Computed values

[DFT-r2SCAN] tetragonal CoNiSi4 in I41/amd, #141, (110) face, 3.8 Å thick layer (remark: doubtful: it includes the strain energy of another functional's geometry): surface formation energy = 1.68 J/m²
[MACE-MPA-0 (machine-learned potential)] orthorhombic TiNbO4 in Cmmm, #65: average volume per atom = 11.5 Å^3/atom
[DFT-PBEsol] rhombohedral BiGaO3 in R3c, #161, (11-20) face, 11.0 Å thick layer: ionization potential = 6.52 eV
[DFT (LDA)] CuAu-ordered In0.5Al0.5As, neutral As_{Al}, in-plane strain: +2% biaxial, plane: (001), cell size: 32 atoms, μ_i = μ_i(pure element): ΔE_f = 2.09 eV
[r2SCAN+rVV10] monoclinic Hf4Nb2C3N3 in Pm, #6: mean density of states in a window of roughly ±0.4 eV centred on E_F = 0.232 states/eV per atom
[PET-OMat-S (machine-learned potential)] tetragonal ordered Hf0.5Ti0.5N in P4/mmm, #123, (110) face, 8.8 Å thick layer: surface formation energy = 1.08 J/m²
[GFN1-xTB (tight binding)] orthorhombic TaMo3S8 in Pmm2, #25, neutral Va_{S} (site 1 of 4), calculated in a cell of 24 atoms (remark: doubtful: it relaxed to a cell whose proportions differ from the given one's by over 8%): mean density of states in a window of roughly ±0.4 eV centred on E_F = 0.374 states/eV per atom
[DFT-PBEsol] monoclinic WO3 in P21/c, neutral W vacancy (site 1 of 2), 32-atom cell: average nearest-neighbor outward relaxation at the defect site = -0.348 Å, maximum host-atom displacement Δr_max = 1.803 Å
[DFT-PBEsol] monoclinic Zr2NbSiN2 in Cm, #8: mean Si–neighbor distance (5 nearest neighbors) = 2.561 Å
[SevenNet-l3i5 (machine-learned potential)] c-Si: average volume per atom = 20.4 Å^3/atom [lab value: volume 20.02 Å³/atom (diffraction)]
[AM05] trirutile Fe2TeO6, Nb_{Te}, 1/4 substitution (remark: not the ground state; doubtful: it includes the strain energy of another functional's geometry): substitutional energy = -5.61 eV
[LAK] monoclinic GeSi2N4 in Cc, #9, neutral Ge_{Si} (site 2 of 2), 28-atom simulation cell, with respect to the elemental phases (remark: doubtful: it includes the strain energy of another functional's geometry): ΔE_f = 2.44 eV
[DFT-PBEsol] monoclinic ordered Ge0.5Si0.5O2 in Pc, #7: mean Ge–neighbor distance (4 nearest neighbors) = 1.748 Å
[r2SCAN+D3(BJ)-ATM] tetragonal Sr2ZrTiO6 in I4/m, #87, neutral Va_{Sr}, calculated in a cell of 40 atoms: theoretical largest E_g near the Fermi energy = 3.041 eV, theoretical occupied-unoccupied gap = 0.000 eV
[DFT-PBE] orthorhombic CsPbBr3 in Pnma, #62: average volume per atom = 40.3 Å^3/atom [lab value: volume 39.66 Å³/atom (293 K, diffraction)]
[DFT-r2SCAN] cubic ordered Sc0.75In0.25N in Pm-3m, #221: G_H = 144.1 GPa, polycrystalline Young's modulus (Hill) = 350.3 GPa, alloy formation enthalpy from the Fm-3m parent compounds InN and ScN = 45.46 meV per atom, Poisson's ratio from the Hill-averaged bulk and shear moduli = 0.215, polycrystalline longitudinal sound velocity = 8.596 km s⁻¹, transverse wave speed c_T in a polycrystalline solid = 5.177 km s⁻¹
[DFT-PBEsol] orthorhombic Pb2O3 in Cmcm, #63, (010) face, 16.6 Å thick layer: surface formation energy = 0.33 J/m²
[DFT-r2SCAN] MgHf2O5 in Cmcm, (001) surface, 15.5 Å film: electron affinity (EA) = 1.43 eV
[DFT-r2SCAN] GeHfO4 in P63mc, (10-10) surface, 5.2 Å film: surface formation energy = 1.25 J/m²
[DFT-r2SCAN] B20 NiSi in P213, #198, neutral C_{i}, 32-atom supercell, Si-rich conditions (remark: doubtful: it includes the strain energy of another functional's geometry): ΔE_f = 3.40 eV
[DFT-PBE] In2GeSiO7 in Cm, Hg substituting for In, 1 in 8: net spin magnetisation per cell = 1 Bohr magnetons, largest local magnetic moment (spin contribution) = 0.152 Bohr magnetons
[GFN1-xTB (tight binding)] monoclinic Al5Ga3PAs7 in Cm, #8: compression modulus = 64 GPa
[PBEsol+D3(BJ)] 4H-SnS2 in P63mc, #186, freestanding sheet, 1L: electron affinity (EA) = 5.20 eV [lab value: SnS2 (P-3m1): electron affinity 4.2 eV]
[DFT-PBE] Li3Sb in Fm-3m, Pb substituting for Li (next to 8 Li), 16.7% Pb: unit-cell edge length a = 6.884 Å, mean dopant–neighbour distance over the 8 closest atoms = 2.991 Å, change in cell volume per atom = 15.79 %
[DFT-PBEsol] Hf3CN2 in P6322, (10-10) surface, 14.2 Å film: theoretical band gap E_g = 0.00 eV
[vdW-DF2] orthorhombic Re2RuPtSi2 in Pmn21, #31: mean density of states in a window of roughly ±0.4 eV centred on E_F = 0.552 states/eV per atom
[DFT-PBE] ZnGa2S4, (101)-cut slab, around 9 Å in thickness, indices relative to the ordered structure's axes, outermost S exchanged for Te: electron affinity (EA) = 3.81 eV
[HSE03] monoclinic CrCl3, freestanding sheet, 1L: ionization potential = 8.28 eV
[PET-OMat-S+D3(BJ) (machine-learned potential)] tetragonal HfSiS in P4/nmm, #129: highest Γ-point phonon frequency of the simulation cell = 417.6 cm^-1
[DFT-PBEsol] tetragonal In2AlAs3 in I-4m2, #119, (100) face, 4.2 Å thick layer: ionization potential = 5.19 eV
[DFT (LDA)] monoclinic HfZrSe2Te2 in Pm, #6: mean density of states in a window of roughly ±0.2 eV centred on E_F = 0.220 states/eV per atom
[SevenNet-l3i5 (machine-learned potential)] orthorhombic ZrSnSi2O8 in Immm, #71: G_H = 117.0 GPa, polycrystalline Young's modulus (Hill) = 299.8 GPa, highest Γ-point phonon frequency of the simulation cell = 833.1 cm^-1, alloy formation enthalpy from the Cmmm parent compounds SnSiO4 and ZrSiO4 = 10.41 meV per atom